First-principles data

[DFT-PBEsol] hexagonal BiSF [P6_3mc, no. 186]: volume = 21.2 Å³ per atom
[DFT-PBEsol] CsZnSb [P63/mmc]: elastic Debye temperature = 190.2 K
[DFT-r2SCAN] triclinic RbLi2BiBr3Cl3 [P1, no. 1]: mean electronic relative permittivity = 2.927, long-wavelength refractive index (mean over directions) = 1.711
[AM05] tetragonal CoPtSi4 [P4/mmm, no. 123] (remark: doubtful): density of states within about 0.4 eV of the Fermi level = 0.250 states/eV per atom
[DFT-PBEsol] tetragonal CsAgSe [P4/nmm, no. 129]: lowest optical phonon at the zone centre (negative if imaginary) = 22.14 cm⁻¹
[MACE-MPA-0 (machine-learned potential)] orthorhombic Mg3TaN3 [Cmcm, no. 63], +2% biaxial strain in (100), no Poisson relaxation (remark: without LO-TO splitting): top optical phonon = 763 cm⁻¹
[PET-OMAD-S (machine-learned potential)] orthorhombic Y2Se2Te [Immm, no. 71]: energy of formation = -1.73 eV per atom
[PET-OMat-S (machine-learned potential)] tetragonal Cs2GaCl5 [I4mm, no. 107]: energy of formation = -1.79 eV per atom
[DFT-r2SCAN] tetragonal TiNbAgAl5 [P4/mmm, no. 123]: energy of formation = -0.23 eV per atom
[DFT-r2SCAN] orthorhombic Ra3SrO4 [Cmmm, no. 65]: volume = 21.9 Å³ per atom
[DFT-HSE06] orthorhombic Ta3W2Ru [Cmm2, no. 35]: energy of formation = -0.11 eV per atom
[PET-OMat-S (machine-learned potential)] Pt6Zn2N [Fm-3m]: volume = 14.7 Å³ per atom
[DFT-PBEsol] triclinic ordered Al2Te0.5S2.5 [P1, no. 1]: shear modulus (Hill average) = 22.51 GPa, Young's modulus (Hill average) = 56.12 GPa, highest zone-centre vibration of the computed cell = 481.1 cm⁻¹, energy of mixing from Al2Te3 and Al2S3 in the Cc structure = 24.04 meV/atom, Poisson's ratio (Hill average) = 0.246, longitudinal speed of sound in a polycrystal = 4.806 km/s
[rSCAN] orthorhombic ordered Al0.5In0.5P0.75Sb0.25 [Pmm2, no. 25] (remark: doubtful: it includes the strain energy of another functional's geometry): energy of mixing from In4P3Sb and Al4P3Sb in the Pmm2 structure = 16.58 meV/atom
[DFT-HSE06] WMo3N4 [P-3m1]: energy of formation = -0.31 eV per atom
[DFT-r2SCAN] orthorhombic TiNb5 [Cmmm, no. 65], pressure: 2.5 GPa (remark: without LO-TO splitting): top optical phonon = 225 cm⁻¹
[DFT-PBEsol] orthorhombic Ge7C [Amm2, no. 38], +1.6% (001) biaxial strain: lowest optical phonon at the zone centre (negative if imaginary) = 51.93 cm⁻¹
[DFT-PBEsol] monoclinic In2PbBr2I2 [C2/m, no. 12]: transverse speed of sound in a polycrystal = 1.121 km/s, elastic Debye temperature = 112.5 K
[DFT-r2SCAN] YGaF6 [R-3], on the lattice of InGaF6 (remark: without LO-TO splitting): top optical phonon = 617 cm⁻¹
[DFT-r2SCAN] trigonal ScTi3Sb2P2 [P3m1, no. 156]: lowest optical phonon at the zone centre (negative if imaginary) = 90.54 cm⁻¹
[LDA+U] tetragonal CsNaHgS2 [I-4m2, no. 119]: lowest optical phonon at the zone centre (negative if imaginary) = 47.35 cm⁻¹
[DFT-HSE06] AgInSn [I4mm] (remark: doubtful): density of states within about 0.2 eV of the Fermi level = 0.470 states/eV per atom, mean Fermi velocity = 9.508 10⁵ m/s
[DFT-HSE06] cubic FeCo2Ga [Fm-3m, no. 225], uniaxially strained by +0.75% along [111]: net moment = 1.56 μB per atom [measured: unstrained FeCo2Ga (Fm-3m): saturation moment per atom = 1.292 μB]
[r²SCAN+D3(BJ)-ATM] orthorhombic Na2SiS3 [Cmc2_1, no. 36], constrained to the Ag2SiS3 lattice: static permittivity = 5.5
[DFT-PBEsol] orthorhombic CoPd5GeSi2 [Amm2, no. 38]: elastic Debye temperature = 310.3 K
[AM05] trigonal ordered Cd0.5Mg0.5S0.25Te0.75 [P3m1, no. 156]: mean electron mass = 0.14 electron masses
[DFT-PBEsol] orthorhombic ScSbO4 [Cmmm, no. 65], -3% biaxial strain in (010), no Poisson relaxation: energy relative to the unstrained cell = 42.89 meV/atom, mean in-plane stress, positive in tension = -20.48 GPa
[DFT-r2SCAN] cubic Na2PdH6 [Fm-3m, no. 225], +3% uniaxial deformation along [001], cell otherwise fixed: lowest optical phonon at the zone centre (negative if imaginary) = 130.4 cm⁻¹, mean electronic relative permittivity = 3.240, long-wavelength refractive index (mean over directions) = 1.800, birefringence (extraordinary less ordinary index) = -0.001
[DFT (LDA)] trigonal Rb3ClBr2 [P-3m1, no. 164], pressure: 0.5 GPa: static permittivity = 4.7
[DFT-PBEsol] tetragonal HfSn3O8 [I-42m, no. 121]: mean electronic relative permittivity = 5.316, long-wavelength refractive index (mean over directions) = 2.306, birefringence (extraordinary less ordinary index) = -0.074
[DFT-PBEsol] ZnF2 [P42/mnm], on the lattice of MgF2: calculated band gap = 3.42 eV [measured: unstrained ZnF2 (P42/mnm): band gap = 7.0 eV]
[HSE12] tetragonal ScRhCuSi2 [I-4m2, no. 119]: density of states within about 0.2 eV of the Fermi level = 0.455 states/eV per atom